CrB-type NdGa: theory against experiment

Volume: calculated: PBEsol 25.23 Å³/atom; r²SCAN 26.38 Å³/atom; r2SCAN+rVV10 26 Å³/atom; PBE 26.53 Å³/atom; PET-OMat-S (machine-learned potential) 26.53 Å³/atom | lab: 26.04 Å³/atom (diffraction)